Simulation summary

Al$_4$Fe$_5$Si (C2/m) by r2SCAN meta-GGA => volume per atom 11.9 Å^3/atom
Ru$_5$CoSc$_6$ (Immm) by r2SCAN meta-GGA => volume per atom 16.2 Å^3/atom
SnGe$_3$O$_8$ (Immm) by r2SCAN meta-GGA => volume per atom 10.0 Å^3/atom
1T-PtTe$_2$ by r2SCAN+rVV10 => volume per atom 25.1 Å^3/atom; vs measured: volume = 24.43 Å³/atom (diffraction)